Computed values

1. hafnium silicate [Cmmm, no. 65]: hybrid DFT (HSE06) computed band gap 3.46 eV; vs experimental value: HfSiO4 (amorphous): band gap = 6.0 eV
2. ordered Cd0.5Hg0.5Te [P-4m2, no. 115], -2% uniaxial strain parallel to [100]: Stillinger-Weber (force field) lowest optical phonon at the zone centre (negative if imaginary) 63.17 cm⁻¹
3. AlCNi3 [Pm-3m, no. 221], +4.5% uniaxial strain parallel to [110]: DFT-PBE density of states within about 0.2 eV of the Fermi level 0.432 states/eV per atom
4. LuYSi2O7 [C2, no. 5]: DFT-PBE mean electron mass 0.51 m_e
5. ordered Si0.5Sn0.5 [P-3m1, no. 164]: DFT-PBEsol lattice constant a 4.150 Å, lattice constant c 7.090 Å, density 4.611 g/cm³, mean distance to the nearest neighbour 2.533 Å, shortest distance from Sn to another atom 2.590 Å
6. PbGeCSi [P3m1, no. 156]: DFT-PBEsol lattice constant a 3.818 Å, lattice constant c 12.52 Å, density 6.721 g/cm³, mean distance to the nearest neighbour 2.218 Å, shortest distance from C to its first shell of neighbours 1.878 Å, longest distance from C to its first shell of neighbours 2.326 Å
7. SnZnTa2 [Pmmm, no. 47], ε_biax = +1.6% in the (001) plane: SCAN (remark: doubtful) mean Fermi velocity 4.719 10⁵ m/s
8. rock-salt HfC [Fm-3m], +1.12% shear strain between [001] and [110]: DFT (LDA) mean distance to the nearest neighbour 2.289 Å, shortest distance from Hf to its first shell of neighbours 2.289 Å, longest distance from Hf to its first shell of neighbours 2.289 Å
9. InGaAlP3 [Cm], -4.5% uniaxial strain along [010], other dimensions held: DFT (r2SCAN) computed smallest direct gap 1.535 eV
10. matlockite-type BaFCl [P4/nmm, no. 129], at a pressure of 2 GPa: rSCAN mean electron mass 0.53 m_e
11. rutile GeO2 [P42/mnm], +3% shear strain between [110] and [001]: PET-OMat-S+D3(BJ) (machine-learned potential) energy relative to the unstrained cell 3.796 meV/atom, shear stress 4.175 GPa
12. LaAgSTe [P21/c]: WC hole mass (harmonic mean over directions) 0.323 m_e
13. AuAlPI [R3m]: rev-vdW-DF2 density of states within about 0.2 eV of the Fermi level 0.349 states/eV per atom, mean Fermi velocity 4.924 10⁵ m/s
14. L12 TiNi3 [Pm-3m]: DFT-PBEsol (remark: doubtful: the average over energy may be far from the value at the Fermi level itself, and can even change the other way) density of states within about 0.2 eV of the Fermi level 0.459 states/eV per atom, mean Fermi velocity 1.986 10⁵ m/s
15. δ′-dititanium nitride [I41/amd, no. 141], (001)-plane biaxial strain: +1.5%, cell clamped out of plane: DFT-PBEsol density of states within about 0.2 eV of the Fermi level 0.441 states/eV per atom, energy relative to the unstrained cell 8.673 meV/atom, mean in-plane stress, positive in tension 7.388 GPa
16. NbHf3N4 [Pm-3m, no. 221], at the lattice parameters of Ti3NbN4: SevenNet-l3i5 (machine-learned potential) bulk modulus 486 GPa
17. Hg2Mg4SeSTe4 [C2, no. 5]: PET-OMat-S (machine-learned potential) bulk modulus 38 GPa
18. Ni2PtCo [P4mm, no. 99]: MACE-MPA-0 (machine-learned potential) lowest optical phonon at the zone centre (negative if imaginary) 106.4 cm⁻¹
19. K2YTe2F [Cmmm]: PET-MAD-S 1.6 (machine-learned potential) shear modulus (Hill average) 14.81 GPa, Young's modulus (Hill average) 39.07 GPa, Poisson's ratio (Hill average) 0.319, longitudinal speed of sound in a polycrystal 3.775 km/s, transverse speed of sound in a polycrystal 1.946 km/s, elastic Debye temperature 206.0 K
20. 9R-barium manganite: DFT-PBEsol (remark: not the ground state) net moment 0.60 μB/atom
21. ordered ZnS0.5Se0.5 [P3m1, no. 156], +1.5% uniaxial strain parallel to [11-20]: DFT-PBEsol mean electron mass 0.13 m_e
22. Sn2NaAs2 [R-3m, no. 166], at a pressure of 2 GPa: DFT-PBE volume 25.6 Å³/atom; vs experimental value: Sn2NaAs2 (R-3m) at ambient pressure: volume = 25.55 Å³/atom (diffraction)
23. cadmium telluride: DFT-PBEsol volume 34.3 Å³/atom; vs experimental value: volume = 34.01 Å³/atom (diffraction)
24. orthorhombic AgCsCl2: SCAN hole mass (harmonic mean over directions) 1.333 m_e
25. ordered Zr0.5Ti0.5S2 [I-4m2, no. 119], ε_biax = +2% in the (110) plane: PET-OMat-S (machine-learned potential) volume 23.1 Å³/atom
26. Mn2K2RbF7 [I4/mmm, no. 139], ε_biax = +1% in the (001) plane: DFT-PBE (remark: not the ground state) largest spin moment on one atom 4.140 μB, energy relative to the unstrained cell 0.814 meV/atom, mean in-plane stress, positive in tension 0.770 GPa
27. SnCu4As4 [P-43m, no. 215]: r2SCAN+D3(BJ) density of states within about 0.2 eV of the Fermi level 0.474 states/eV per atom
28. ordered W0.75Mo0.25Te2 [P-6m2, no. 187], ε_biax = +1.5% in the (0001) plane: DFT (LDA) mean electron mass 0.79 m_e
29. ReNbSi [P-62m, no. 189]: PET-OMat-S (machine-learned potential) volume 15.1 Å³/atom
30. Zn2VSc [P4/mmm, no. 123], FM state: DFT (LDA) (remark: doubtful: it relaxed to a cell whose proportions differ from the given one's by over 8%) volume 14.8 Å³/atom
31. AlMn2C2 [Cmmm, no. 65], at the lattice parameters of Mn2AlB2: DFT (r2SCAN) net moment 0.70 μB/atom
32. SnHfSr2O6 [P4/mmm, no. 123], at a pressure of 10 GPa: GLLB-SC mean electron mass 0.39 m_e